First-principles data

DFT (r2SCAN) predicts that orthorhombic La2 Pd1 Si3 (#69) has a lattice parameter along the a axis of 8.333 Å, a lattice constant b of 8.828 Å and a c-axis length of 14.39 Å.

r2SCAN+D3(BJ) predicts that a 2D sheet of monoclinic Hf1 Pt2 S3 Se3 (#8) (3 monolayers) has an electron effective mass of 0.77 m_e.

SevenNet-0 (machine-learned potential) gives tetragonal C1 N1 O2 Sc4 (#139) a bulk modulus K of 182 GPa.

MACE-MPA-0 (machine-learned potential) predicts that orthorhombic Ru1 Ta6 W5 (#71) has a formation energy from the elements of -0.2 eV/atom.

HISS gives tetragonal Nb1 O4 Ru1 (#113) a DOS within ~0.4 eV of EF of 0.250 states/eV per atom.

optB86b-vdW predicts that a cubic Ag1 Al1 Hf1 Pd1(110) slab (#216) (13.6 Å slab) has a DOS within ~0.2 eV of EF of 0.587 states/eV per atom.

hybrid DFT (HSE06) gives tetragonal Ge1 Rh1 Si2 Sr1 (#107) a DOS within ~0.4 eV of EF of 0.325 states/eV per atom.

HSEsol gives a hexagonal Al3 Fe1 Sn2 Y3(10-10) slab (#189) (18.6 Å slab) a calculated electronic band gap of 0.0 eV.

hybrid DFT (HSE06) gives the point defect V_Si[0] in cubic Si1 Ti3 (#223) (supercell of 32 atoms) a DOS within ~0.4 eV of EF of 1.027 states/eV per atom.

hybrid DFT (HSE06) gives a trigonal O2 Sr1 Zn1(10-10) slab (#152) (16.3 Å slab) a calculated smallest direct gap of 3.519 eV. As measured, O2 Sr1 Zn1 (Pnma) has a band gap of 3.95 eV (nanostructure, optical absorption edge).

DFT (r2SCAN) gives the (100) surface of HfIr2In (I4/mmm) (6.4 Å film) a DOS within ~0.2 eV of EF of 0.708 states/eV per atom.

DFT (PBEsol) predicts that a (10-10) film of Ti2NiAl3 (about 9 Å thick (on the ordered crystal's own axes), with Cu for the outermost Al) has an average nearest-neighbor distance of 2.538 Å, a z_max − z_min of the atomic positions of 7.215 Å and a separation between a replacement atom and the closest atom in the rest of the thin film of 2.389 Å.

DFT (r2SCAN) gives tetragonal Au1 Ni3 Zn2 (#123) a cell volume per atom of 12 Å3/atom.

r2SCAN+rVV10 predicts that the point defect Li_Mn (next to 4 Co and 4 Mn) in cubic Al1 Co1 Mn2 (#216) (1-in-16 replacement) (remark: doubtful) has a ΔE_sub of 0.5 eV.

rev-vdW-DF2 gives an orthorhombic Ga2 Sr1 Zn1(001) slab (#63) (10.1 Å slab) a DOS within ~0.2 eV of EF of 0.697 states/eV per atom.

HSEsol predicts that monoclinic Nb1 S2 Te2 W1 (#8) has a calculated electronic band gap of 0.0 eV.

mBJ predicts that monoclinic In1 Nb1 O4 (#5) has a calculated electronic band gap of 3.7 eV.

DFT (r2SCAN) predicts that rhombohedral B6 Ta1 W2 (#166) has a bulk modulus K of 317 GPa.

TPSS gives V substituting for Ti (12-fold site) in Ti3B2 (P4/mbm) (1 in 18) a DOS within ~0.4 eV of EF of 0.946 states/eV per atom.

r2SCAN+D3(BJ)-ATM predicts that the (11-20) surface of Zr3VIn2C2 (P3m1) (8.1 Å film) has a work function φ of 3.2 eV.

SevenNet-l3i5 (machine-learned potential) predicts that V4AlC2P (P-6m2) has a bulk modulus K of 173 GPa.

DFT (PBEsol) gives the (11-20) surface of VMo3Ga2C2 (P3m1) (7.5 Å film) a DOS within ~0.2 eV of EF of 0.753 states/eV per atom.

DFT (PBEsol) predicts that the point defect V_Pd[0] (next to 8 Pd and 4 Ti) in triclinic Pd5 Ti2 (#2) (Pd-rich limit, 28-atom supercell) has a formation enthalpy of 2.2 eV.

hybrid DFT (HSE06) predicts that the point defect F_S in ullmannite-type IrSbS (1-in-8 replacement) has a calculated occupied-unoccupied gap of 0.000 eV.

DFT (r2SCAN) gives a tetragonal Ag1 Ga2 Pt1 Sr1(100) slab (#129) (6.6 Å slab) a work function φ of 3.7 eV.

DFT (r2SCAN) predicts that the point defect Ge_In in rock-salt InAs (#225) (1-in-16 replacement) (remark: doubtful) has a ΔE_sub of 0.7 eV.

hybrid DFT (HSE06) gives a cubic F6 Mo1 Sr1(110) slab (#225) (9.2 Å slab) a largest atomic spin magnetic moment of 1.381 Bohr magnetons.

r2SCAN+D4 predicts that a 2D sheet of tetragonal H4 I1 P1 (#129) (1-layer slab) has a VBM depth below vacuum of 6.4 eV.

DFT (r2SCAN) gives the point defect O_i[0] in rhombohedral Al2 Hf3 O12 Sr3 (#146) (supercell of 40 atoms) a greatest distance moved by any host atom of 0.991 Å.

DFT (r2SCAN) gives a rhombohedral C1 Ga1 Hf2(11-20) slab (#166) (9.8 Å slab) a work function φ of 3.4 eV.

hybrid DFT (HSE06) gives Rh substituting for W in wolframite-type MgWO4 (P2/c) (1 in 8) (remark: doubtful: two programs disagree under PBEsol) a ΔE_sub of 8.6 eV.

r2SCAN+rVV10 gives a neutral C interstitial in Co3Ni4Cu (P2/m) (32-atom cell) a DOS within ~0.4 eV of EF of 0.946 states/eV per atom, a spin polarisation in the vicinity of the Fermi level of -69.04 %, a net magnetic moment of the simulation cell (spin only) of 30.9 Bohr magnetons and a largest atomic spin magnetic moment of 1.988 Bohr magnetons.